Calculated properties

r2SCAN run on Y₃ScPt₄Ag₄ in No. 8 finished: calculated band gap = 0.00 eV
HSE06 run on Ca₃Ga in No. 123 finished: bulk modulus = 24 GPa
r2SCAN run on CsCl-type NiHf finished: elastic constant C44 = 44.43 GPa, Poisson's ratio (Hill average) = 0.380, longitudinal speed of sound in a polycrystal = 4.189 km/s, transverse speed of sound in a polycrystal = 1.844 km/s, elastic Debye temperature = 247.0 K
MACE-MPA-0 (machine-learned potential) run on rock-salt scandium mononitride in No. 225, +1% biaxial strain in the (001) plane finished: energy relative to the unstrained cell = 2.964 meV/atom, mean in-plane stress, positive in tension = 4.016 GPa
PBEsol run on ordered Ba₀.₅Ca₀.₅Mn₂Sb₂ in No. 6, on the lattice of BaCaMn4Bi4 finished: mean distance to the nearest neighbour = 2.831 Å, mean distance from the Sb site to its first shell of neighbours = 2.761 Å
r²SCAN-L run on sodium hexafluorohafnate in No. 71 finished: mean electron mass = 4.39 m_e
PBEsol run on GeO2 in Pbca finished: hole mass (harmonic mean over directions) = 4.105 m_e
PBEsol run on Y₃Ni₃Sn in No. 63 (remark: without LO-TO splitting) finished: top optical phonon = 228 cm-1
PBEsol run on YCo₃ in No. 166 finished: density of states within about 0.4 eV of the Fermi level = 1.351 states/eV per atom, spin polarisation near the Fermi level = -54.48 %, largest spin moment on one atom = 1.394 μB; vs experiment: ordered moment 0.55 μB (single crystal, for Co, polarised neutron diffraction)
r2SCAN run on ordered Zr₀.₇₅Ti₀.₂₅O₂ in No. 215, at 7.5 GPa finished: calculated smallest direct gap = 3.959 eV
PBEsol run on Ta2NbW5 in Cmmm finished: bulk modulus = 277 GPa
r2SCAN run on TaMoB in Cmcm finished: energy of formation = -0.59 eV/atom
DD-r²SCANH run on C₁₇H₁₃F₃O₅S in No. 2, at 0.5 GPa finished: calculated smallest direct gap = 3.707 eV
rigid-ion Morse (force field) run on ordered Ba₂.₅Sr₀.₅Ti₂O₇ in No. 38, +1% uniaxial strain along [001] finished: energy relative to the unstrained cell = 0.570 meV/atom, uniaxial stress, positive in tension = 1.282 GPa
r2SCAN run on Ba4Zr4O11 in Amm2 finished: calculated band gap = 0.23 eV
PET-OMAD-S (machine-learned potential) run on Ni3Ti-type TiPt₃, +2% biaxial strain in the (0001) plane, other dimensions held finished: energy relative to the unstrained cell = 19.42 meV/atom, mean in-plane stress, positive in tension = 9.902 GPa